DFT results

Measurements on SrBr2 (P4/n) find a volume of 32.22 Å³/atom (diffraction).
Task: estimate the revPBE0 result for beta-strontium bromide [Fm-3m, No. 225].
Answer: volume 35 Å³/atom

Q: What does HSE give for CrFeIr2 [I-4m2]?
A: The computed band gap is 0.0 eV.

Q: What does LDA give for Y2B2O4SeS [Cm, No. 8]?
A: The electron effective mass is 1.54 m_e.

Q: What does r2SCAN+D4 give for K2HOCl [P21/m, No. 11]?
A: The lowest optical phonon at the zone centre (negative if imaginary) is 57.37 cm⁻¹, the mean electronic relative permittivity is 2.289 and the long-wavelength refractive index (mean over directions) is 1.513.